Computed values

Crystal; Symmetry; Case; Functional; Result; lab value
tetragonal Ti4CoNi3Ge4; I-42m, #121; with the lattice vectors of Zr4CoNi3Ge4; r2SCAN meta-GGA; electronic density of states near the Fermi level (within about 0.4 eV) 0.741 states/eV per atom; -
cubic LaAgZn2; Fm-3m, #225; -; r2SCAN meta-GGA; "a 6.918 Å; density ρ 7.574 g/cm3; avg. NN distance r_NN 2.996 Å"; -
SrCaIrGaO6; Cm; -2% uniaxial strain along [001]; r2SCAN meta-GGA; "maximum first-shell bond length around strontium 2.567 Å; ⟨ε_⊥⟩ 0.745 %"; -
β-Zn2V2O7; C2/m, #12; biaxial ε_∥ = -3%, (001) plane; r2SCAN meta-GGA; atomic volume 11.8 Å^3/atom; unstrained Zn2V2O7 (C2/m): volume 12.71 Å³/atom (diffraction)
tetragonal Pb4SnS3Se2; I4/mmm, #139; biaxial ε_∥ = +3.6%, (110) plane; MACE-MPA-0 (machine-learned potential); atomic volume 29.9 Å^3/atom; -
PbGe3Si14C2; Pm; -1% biaxial strain in the (100) plane; N12; "ΔE vs. the undeformed cell 2.739 meV per atom; ⟨σ_∥⟩ (tension positive) -2.075 GPa"; -
tetragonal Ca2HFBr2; P-4m2, #115; -; AFQMC; atomisation energy per atom 4.026 eV/atom; -
tetragonal MnCoAl; I4mm, #107; -; HSE06 hybrid DFT; "electronic density of states near the Fermi level (within about 0.2 eV) 0.216 states/eV per atom; spin polarization near E_F 15.44 %; highest spin magnetic moment among all atomic sites 3.935 μ_B"; -
cubic BaSrCeFeO6; F-43m, #216; -; r2SCAN meta-GGA; "electronic density of states near the Fermi level (within about 0.2 eV) 0.522 states/eV per atom; spin polarization near E_F -100 %; highest spin magnetic moment among all atomic sites 1.860 μ_B"; -
tetragonal Au3Cd; I4/mmm, #139; [110] axis strained uniaxially by +2%; PET-OMat-S (machine-learned potential); atomic volume 18.6 Å^3/atom; unstrained Au3Cd (P4/mmm): volume 17.46 Å³/atom (diffraction)
orthorhombic CuAu3Ag2In4Sn2; Pmm2, #25; -; PET-MAD-S 1.6 (machine-learned potential); "Voigt–Reuss–Hill shear modulus 15.95 GPa; isotropic Young's modulus in the Voigt–Reuss–Hill (VRH) scheme 44.56 GPa; highest zone-center phonon frequency of the computed cell 184.4 1/cm; energy difference ΔE with respect to the Fmm2 ordered configuration 0.434 meV per atom; ν_VRH 0.397; longitudinal wave velocity of the polycrystalline aggregate 3.099 km s⁻¹"; -
hexagonal TiPdNiAl; P-6m2, #187; with the lattice vectors of HfPdNiAl; TM; electronic density of states near the Fermi level (within about 0.2 eV) 0.763 states/eV per atom; -